Computed values

CsCl-type MnNi, +1% biaxial strain in the (001) plane | LDA | magnetization M 2.17 μB/atom
Cs2LaTa2O8 (P4/mmm) | MACE-MPA-0 (machine-learned potential) | V/N 18.0 Å3/atom
Bi2MnMg (#129) | MACE-MPA-0 (machine-learned potential) (remark: doubtful: it relaxed to a cell whose proportions differ from the given one's by over 8%) | V/N 24.8 Å3/atom
Ga2Li2SiGe3O12 (#1) | PBE (remark: doubtful) | hole effective mass (harmonic mean over directions) 3.572 m₀
Nb3TaC3 (#160), +1.5% biaxial strain in the (0001) plane | PBE | lattice strain perpendicular to the (0001) planes -0.971 %
Bi3SbSe2Te4, sheet | PBE+rVV10L (remark: doubtful) | conduction band minimum below the vacuum level 4.77 eV
SnZrBa2O6 (#225), -1.5% uniaxial strain along [111] | PET-OMAD-S (machine-learned potential) | strain energy 2.219 meV/atom | σ (uniaxial, tension positive) -3.348 GPa
GaBP2 (#156) | PBE | hole effective mass (harmonic mean over directions) 0.318 m₀ | Hill-averaged shear modulus GH 78.77 GPa | modulus of elasticity (Hill average) 188.3 GPa | elastic stiffness c11 204.5 GPa | elastic stiffness c12 46.72 GPa
Cu3Ni (#166), +2% biaxial strain in the (0001) plane, other dimensions held | PBE | density of states within about 0.2 eV of the Fermi energy 0.532 states/eV per atom | average vF 5.300 10⁵ m/s
Fe7NiB4 (#35) | r2SCAN (remark: doubtful: it includes the strain energy of another functional's geometry) | formation energy from the elements -0.21 eV per atom
rhombohedral FeBiO3, -1% uniaxial strain along [1-100] | PBEsol | mean lateral strain ε_lat 0.418 %
Cu2AgNi (#166) | PBEsol | Drude plasma frequency for light polarized along c 5.975 eV | direction-averaged ρλ 8.071 10⁻¹⁶ Ω m² | basal-plane ρλ 7.266 10⁻¹⁶ Ω m² | c-axis resistivity scaling figure of merit (ρ0λ) 10.37 10⁻¹⁶ Ω m²
InGaAlN3 (P3m1), +1.5% biaxial strain in the (11-20) plane, other dimensions held | PET-OMat-S (machine-learned potential) | strain energy 6.792 meV/atom | mean in-plane normal stress in the tension-positive convention 6.727 GPa
FeLiK2F6 (#164) | r2SCAN (remark: doubtful) | hole effective mass (harmonic mean over directions) 7.274 m₀
Zr2Si3C3Sn2 (R3m), on the lattice of Ge2Si3C3Sn2 | r2SCAN | density of states within about 0.2 eV of the Fermi energy 0.305 states/eV per atom
HgAlGaSe4 (I-4) | PBEsol+D3 | average electron effective mass 0.14 m₀
Li4CS6O (P31m) | MACE-MPA-0 (machine-learned potential) | V/N 16.7 Å3/atom
wurtzite SnC, -0.75% biaxial strain in the (0001) plane | optB88-vdW | average electron effective mass 0.07 m₀
CuPtGe2 (#58) | PW91 | density of states within about 0.2 eV of the Fermi energy 0.345 states/eV per atom
KI (Pm-3m) | r2SCAN | V/N 39.5 Å3/atom; vs lab value: KI (Fm-3m): volume = 44.09 Å³/atom (diffraction)
Mn2LiO4 (#227) | PBEsol | density of states within about 0.4 eV of the Fermi energy 0.321 states/eV per atom | spin polarization near EF -95.35 % | largest atomic spin magnetic moment 2.114 μ_B
WSiC2 (#160), +1.5% uniaxial strain along [0001] | PET-OMAD-S (machine-learned potential) | V/N 11.6 Å3/atom
w-BN | PBE | theoretical energy gap 5.21 eV; vs lab value: BN (phase not stated): band gap = 6.4 eV (300 K, indirect)
Ag2La (#191) | WC | formation energy from the elements -0.28 eV per atom
MoHfGe2 (#71) | PBE | ρ 10.07 g/cm³ | avg. NN distance rNN 2.645 Å | cell parameter a 3.512 Å | lattice parameter b 4.899 Å | length of lattice vector c 8.043 Å | ⟨dNN⟩ (Mo site, 12-fold coordination) 2.949 Å
MoTaS4 (#187), +2.4% biaxial strain in the (0001) plane | PBE | density of states within about 0.2 eV of the Fermi energy 0.405 states/eV per atom
GeSiO4 (#5), -0.75% biaxial strain in the (001) plane | PBE+D3(BJ) (remark: doubtful) | hole effective mass (harmonic mean over directions) 3.247 m₀
CrYO3 (#62) | PBE (remark: not the ground state) | theoretical energy gap 1.18 eV
CoB (#62), +1.6% biaxial strain in the (001) plane | LDA | largest B–ligand distance in the first coordination shell 2.141 Å | lattice strain perpendicular to the (001) planes -1.313 %
InAgSTe (#24) | PET-OMat-S (machine-learned potential) | V/N 29.8 Å3/atom
B2NP (#187) | r2SCAN+rVV10 (remark: without LO-TO splitting) | maximum zone-center phonon frequency (no LO-TO splitting) 1369 cm-1
rutile MnF2, +3.6% biaxial strain in the (001) plane | PBE+U (remark: not the ground state) | theoretical energy gap 2.34 eV; vs lab value: unstrained MnF2 (rutile, P42/mnm): band gap = 9.0 eV